{"compound": "ordered BaSr₃.₅Ca₀.₅Mg", "space_group": "I4mm, tetragonal", "method": "DFT-PBEsol", "bulk modulus B [GPa]": 14}
{"compound": "InAlP2", "space_group": "I-42d", "system": "+3% biaxial strain in the (001) plane", "method": "DFT-HSE06", "lowest ω_opt(Γ) (< 0 if imaginary) [cm-1]": 89.56}
{"compound": "scheelite-type WPbO₄", "space_group": "I4₁/a, tetragonal", "system": "starting from the I41/a structure", "method": "DFT-HSE06", "remark": "doubtful: it includes the strain energy of another functional's geometry", "ΔHf [eV/atom]": -1.9, "experimental value": "formation enthalpy = -1121 kJ/mol (tetragonal)"}
{"compound": "In6P5Sb", "space_group": "C222", "system": "on the lattice of In6P5As", "method": "HISS", "theoretical band-gap energy [eV]": 1.4, "experimental value": "In6P5Sb (alloy, F-43m): band gap = 1.03 eV (film, 10 K, fit to optical absorption spectrum)"}
{"compound": "CuHg₇", "space_group": "Fmmm, orthorhombic", "method": "DFT-HSE06", "ΔHf [eV/atom]": 0.1}
{"compound": "HgCdBeTe₃", "space_group": "P3m1, trigonal", "method": "WC", "hole conductivity effective mass (directional harmonic mean) [m0]": 0.120}
{"compound": "InGaAsN", "space_group": "P3m1, trigonal", "method": "DFT-r2SCAN", "mass density [g/cm3]": 5.962, "nearest-neighbor distance averaged over all atoms [Å]": 2.236, "lattice parameter along the a axis [Å]": 3.734, "length of lattice vector c [Å]": 18.92, "mean distance d_avg of the 4 nearest atoms from the N site [Å]": 2.188}
{"compound": "Ba2AlSbO6", "space_group": "Fm-3m", "method": "DFT-HSE06", "cell volume per atom [Å³ per atom]": 13}
{"compound": "AlB₃As₄", "space_group": "R3m, rhombohedral", "system": "P = 4 GPa", "method": "MACE-MPA-0 (machine-learned potential)", "remark": "without LO-TO splitting", "maximum zone-center phonon frequency (no LO-TO splitting) [cm-1]": 529}
{"compound": "V₂MgO₆", "space_group": "C2/m, monoclinic", "method": "LAK", "remark": "doubtful: this method may have relaxed the cell to another structure than the given one", "theoretical direct band gap [eV]": 3.191}
{"compound": "Bi₃AsS₂Se₄", "space_group": "Cm, monoclinic", "method": "r2SCAN+D3(BJ)", "mean distance d_avg of the 6 nearest atoms from the Bi site [Å]": 2.892}
{"compound": "La2SeF2Cl2", "space_group": "R-3m", "method": "r2SCAN+D4", "conduction-band effective mass [m0]": 0.90}
{"compound": "PbZrBa₂O₆", "space_group": "Fm3̄m, cubic", "system": "under uniaxial strain of +0.5% in the [111] direction", "method": "WC", "cell volume per atom [Å³ per atom]": 15}
{"compound": "NiFe", "space_group": "C2/m", "method": "DFT-PBEsol", "D(E) averaged from about 0.4 eV below to about 0.4 eV above EF [states/eV per atom]": 0.833, "spin polarization near EF [%]": -20.23, "largest on-site spin moment [Bohr magnetons]": 2.554, "experimental value": "Fe0.5Ni0.5 (alloy, Fm-3m): ordered moment = 2.54 μB (single crystal, for Fe, 300 K, disordered, neutron scattering)"}
{"compound": "MoP", "space_group": "P6₃/mmc, hexagonal", "method": "MS1", "D(E) averaged from about 0.2 eV below to about 0.2 eV above EF [states/eV per atom]": 0.415, "average band velocity magnitude at EF [10⁵ m/s]": 6.063, "total energy with respect to the WC structure type [meV atom⁻¹]": 54.05}
{"compound": "HgSnCs₂Br₆", "space_group": "R3̄, rhombohedral", "method": "DFT-r2SCAN", "cell volume per atom [Å³ per atom]": 37}